Computed values

[HSE06+D3] triclinic strontium lithium nitridoaluminate in P-1: volume = 11.0 Å³/atom
[revTPSS] D022 tantalum trialuminide: volume = 15.6 Å³/atom; vs lab value: volume = 15.75 Å³/atom (293 K, diffraction)
[r2SCAN+D4] cubic CeRu4Sb12 in Im-3: volume = 23.6 Å³/atom
[rVV10] rhombohedral rhodium(III) oxide in R-3c: volume = 11.1 Å³/atom
[r2SCAN0] cubic holmium nitride in Fm-3m: volume = 14.2 Å³/atom; vs lab value: volume = 14.47 Å³/atom (diffraction)
[r2SCAN+D3] β-iron selenide in P4/nmm: volume = 21.1 Å³/atom; vs lab value: volume = 19.68 Å³/atom (293 K, diffraction)
[BLYP] orthorhombic zirconium triiodide in Pmmn (remark: it relaxed far from the starting structure): volume = 124.8 Å³/atom; vs lab value: ZrI3 (P63/mcm): volume = 37.78 Å³/atom (diffraction)
[optB88-vdW] monoclinic dithallium tritelluride in Cc: volume = 36.0 Å³/atom; vs lab value: volume = 32.91 Å³/atom (diffraction)
[PBE+D3] orthorhombic CeRhAs in Pnma: volume = 19.0 Å³/atom; vs lab value: volume = 19.92 Å³/atom (diffraction)
[PET-MAD (a learned potential that was trained on r2SCAN), at its own relaxed structure and not DFT's] ScRh3 in Pm-3m: volume = 14.9 Å³/atom; vs lab value: volume = 14.93 Å³/atom (diffraction)
[HSEsol] B2 PdAl in Pm-3m: volume = 13.9 Å³/atom
[r2SCAN meta-GGA] cubic zinc chromite in Fd-3m: volume = 10.3 Å³/atom; vs lab value: volume = 10.32 Å³/atom (298 K, diffraction)